First-principles data

PdTaNbTe6 in Cm by rVV10 => volume per atom 28.3 Å^3/atom
Hg2 Mg3 S1 Se4 in No. 160, under uniaxial strain of +2.4% in the [0001] direction by PET-MAD-S 1.6 (machine-learned potential) => volume per atom 27.3 Å^3/atom
In1 Sb1 in No. 194 by PBEsol => volume per atom 27.8 Å^3/atom; vs experiment: In1 Sb1 (F-43m): volume = 33.85 Å³/atom (diffraction)
TaNi in Pm-3m by SG4 => volume per atom 14.1 Å^3/atom
Hf1 Se8 Ti3 in No. 12, at p = 1 GPa by PET-MAD-S 1.6 (machine-learned potential) => volume per atom 22.4 Å^3/atom
Sn5S2Se2Te in R3m, -0.8% biaxial strain in the (10-10) plane by r²SCAN (remark: doubtful: the cells may differ in a second way, such as a distortion that only some of them made, so their differences needn't come from the stated change) => volume per atom 28.1 Å^3/atom
C<sub>2</sub>H<sub>4</sub>N<sub>2</sub>O<sub>2</sub> in No. 14, at p = 3 GPa by r2SCAN+D3(BJ) => volume per atom 7.7 Å^3/atom; vs experiment: C2H4N2O2 (P21/c) at ambient pressure: volume = 9.30 Å³/atom (diffraction)
C1 Ca4 Fe4 N3 P4 in No. 107 by PBEsol => volume per atom 13.3 Å^3/atom
Mg2NCl in R-3m by r²SCAN => volume per atom 13.9 Å^3/atom
GaAl4AsSb4 in Imm2, at 1 GPa by r²SCAN => volume per atom 27.6 Å^3/atom
Al1 Co1 Ru1 Zr1 in No. 216 by PBEsol => volume per atom 14.3 Å^3/atom
Po1 S2 Sn6 Te3 in No. 12, under uniaxial strain of +2.25% in the [010] direction by PBEsol => volume per atom 29.0 Å^3/atom
Al4 Co3 Pt1 in No. 123 by MACE-MPA-0 (machine-learned potential) => volume per atom 12.3 Å^3/atom
Hf1 In1 Pd2 in No. 123, under uniaxial strain of -1.5% in the [100] direction by HSEsol => volume per atom 17.6 Å^3/atom
CeRhIn in P-62m, +0.75% biaxial strain in the (0001) plane by SOGGA11 => volume per atom 22.0 Å^3/atom
Lu2 Si1 Zn1 in No. 123 by HSE06 => volume per atom 20.5 Å^3/atom
C1 Cu3 S4 in No. 121, under uniaxial strain of -0.5% in the [001] direction by HISS => volume per atom 15.4 Å^3/atom
Ba2 F6 Ni1 in No. 164 by PET-OMat-S (machine-learned potential) => volume per atom 15.0 Å^3/atom
Au2 In1 Sb2 in No. 194 by PBEsol => volume per atom 24.0 Å^3/atom
RuO4 in C2/c, +2% biaxial strain in the (001) plane by rev-vdW-DF2 => volume per atom 15.8 Å^3/atom
Al3 Cu2 Ni2 in No. 107, -2.4% biaxial strain parallel to (001) by HSE06 => volume per atom 12.0 Å^3/atom
Ir2PtMn in Pmmm by PBEsol => volume per atom 13.7 Å^3/atom
Nb7 Ta4 in No. 2, -1% biaxial strain parallel to (001) by PBEsol => volume per atom 17.4 Å^3/atom
Pd1 Pt6 in No. 166 by r²SCAN => volume per atom 15.4 Å^3/atom